First-principles data

Mg1 N2 Zr1 [I41/amd] | HSE06 hybrid DFT | calculated minimum direct energy gap: 1.61 eV | ρ: 5.26 g/cm3 | ΔE vs. competing phases: -105 meV atom⁻¹
Ga1 O9 Ta3 [Pmc21], element: O | r2SCAN meta-GGA | mean O 1s core-level shift due to screening: 1.47 eV
2H-WSe2 [P63/mmc] | r²SCAN+rVV10 | r2SCAN Boltzmann-transport lattice thermal conductivity κl along the best-conducting direction at 300 K: 57.66 W/mK
B1 Cu1 Se1 Te1 [Cc] | r2SCAN meta-GGA | rigidity modulus: 49 GPa | modulus of elasticity: 124 GPa
Gd2ZnTiO6 [P21/c], (010) surface | r2SCAN meta-GGA | γ_surf: 1.3 J/m^2
Ge1 Mg6 O8 [Fm-3m], temperature: 300 | Boltzmann equation in the hybrid HSE06 | orientationally averaged κph at T = 300 K from the BTE with HSE06 force constants: 13.79 W/mK | HSE06-BTE phonon thermal conductivity at 300 K, minimised over all directions: 13.79 W/mK | max-to-min anisotropy ratio of the phonon thermal conductivity at 300 K from HSE06 BTE calculations: 1.00 | mean relative phonon linewidth at 300 K (BTE, HSE06): 1.26 % | wave-like tunneling fraction of κL at 300 K from the Boltzmann transport equation with HSE06: 4.34 %
V6GeC3 [P21/m] | r2SCAN meta-GGA | hyperbolic window width ΔE: 0.00 eV | CIELAB chroma: 4 | CIE 1976 lightness (L*): 79 | red–green coordinate a*: 0.00 | b* value: 4 | minimum ħω_p over polarizations: 2.49 eV
Cu2ZnSiTe2S2 [C2] | strained cells' levels (r²SCAN, without spin-orbit coupling) | DP constant for holes: 1.7 eV
LaMoGe3 [P63/mmc] | anisotropic Eliashberg theory in r²SCAN | anisotropic Migdal–Eliashberg critical temperature Tc calculated with r²SCAN: 5.5 K
1T-TiS2 [P-3m1] | rev-vdW-DF2 | average volume per atom: 19 Å³/atom; vs lab value: volume 19.14 Å³/atom (diffraction)
Cs1 Cu1 Mg1 S2 [Cmme] | r2SCAN meta-GGA | enthalpy of formation: -1.2 eV/atom
Nb4CoGe [P4/mcc] | DFT (PBEsol) | ρ: 8.73 g/cm3 | ΔE vs. competing phases: 34 meV atom⁻¹ | DOS(EF): 0.89 per eV per atom
As1 Be1 Li1 [P4/nmm] | r2SCAN meta-GGA | electronic part of the relative permittivity at the r²SCAN level: 8.09
SrCu2Si2 [I4/mmm], (112) surface | DFT (PBEsol) | γ_surf: 1.1 J/m^2
LiTl(CN)4 [P-43m] | HSE06 hybrid DFT | enthalpy of formation: 0.6 eV/atom
O3-NaTiO2 | r²SCAN+U | total magnetic moment per atom: 0.0 μB/atom
Al1 I2 Pd5 [I4/mmm] | r²SCAN+rVV10 | rigidity modulus: 26 GPa | modulus of elasticity: 65 GPa
Cu1 Ga1 La2 [Pmmn] | r2SCAN meta-GGA | enthalpy of formation: -0.4 eV/atom
Pt2 Sc1 [Fd-3m] | r2SCAN meta-GGA | current spin polarization P (majority minus minority): 0.00 % | min. plasma freq. over all directions: 3.90 eV | ħω_p (largest principal component): 3.90 eV | ρ0λ: 13.0 10⁻¹⁶ Ω m² | best-axis resistivity scaling figure of merit ρ0 × λ: 13.0 10⁻¹⁶ Ω m² | worst-axis ρλ product: 13.0 10⁻¹⁶ Ω m²
Mg1 Ni4 O8 [R-3m] | HSE06 hybrid DFT | Λ at κ_cum/κL = 0.5 (HSE06 phonon BTE, 300 K): 74.1 nm | 4-phonon to total scattering rate ratio τ_4ph⁻¹/τ_tot⁻¹ for heat-carrying modes at 300 K (HSE06): 3 %
C1 V3 [P6322], (10-12) slab | r2SCAN meta-GGA | γ_surf: 3.1 J/m^2
Fe3 Rh1 [P4/mmm], (1 1 2) slab | r2SCAN meta-GGA | γ_surf: 2.6 J/m^2
V3H4 [Fd-3m] | r2SCAN meta-GGA | rigidity modulus: 57 GPa | modulus of elasticity: 151 GPa
orthorhombic perovskite LaGaO3 | r2SCAN meta-GGA | phononic thermal conductivity κph parallel to the crystallographic a axis at 300 K from the BTE at the r2SCAN level: 4.88 W/mK | phonon thermal conductivity along b at 300 K from r²SCAN Boltzmann transport calculations: 3.86 W/mK | phonon thermal conductivity along the c axis at 300 K from r2SCAN Boltzmann transport calculations: 5.34 W/mK | phonon mean free path at which the normalized cumulative κL reaches 0.5 (BTE with r2SCAN, T = 300 K): 25.8 nm | direction-averaged phonon thermal conductivity of the isotopically pure crystal at 300 K from the Boltzmann transport equation with r2SCAN: 4.71 W/mK | τ_4ph⁻¹/τ_tot⁻¹ for heat-carrying modes (r2SCAN-BTE, T = 300 K): 7.0 %
Ca1 Cr1 La1 Mo1 O6 [Pc], (1 0 -1) slab | r2SCAN meta-GGA | γ_surf: 1.5 J/m^2
N1 Sc3 Si1 [Cmcm], (0 1 1) slab | r2SCAN meta-GGA | γ_surf: 1.5 J/m^2
Gd3AlO6 [Cmc21] | r²SCAN+rVV10, with HSE06's ε∞ | maximum thickness-mode coupling k_t² for longitudinal bulk acoustic waves: 0.2 % | g33,max: 18.5 mV m/N | (e31,f²/ε)_max: 1.1 GPa | largest squared coupling factor of the thickness-shear mode: 1.4 %
Ti2AlN MAX phase | r2SCAN meta-GGA | ħω_p (r²SCAN): 3.94 eV | r2SCAN resistivity of a square wire of width 8 nm at 300 K: 29.0 μΩ·cm | phonon-limited resistivity at 77 K from the Ziman formula (r2SCAN): 0.95 μΩ·cm | Drude mean free time of electrons at 300 K from the r2SCAN functional: 17.6 fs | phonon-limited temperature coefficient of resistivity α (r2SCAN, 300 K): 0.456 % per K | ρ_max/ρ_min over crystal directions: 1.51
15R-ZnS | HSE06+D3 | total magnetic moment per atom: 0.0 μB/atom
Pb1 Sb2 Te4 [R-3m] | HSE06 hybrid DFT | calculated bandgap: 0.5 eV
Sc2GeSe [I41/amd] | r2SCAN meta-GGA | average volume per atom: 21 Å³/atom
CdZn2Te3 [Imm2] | HSE06 hybrid DFT | calculated bandgap: 1.9 eV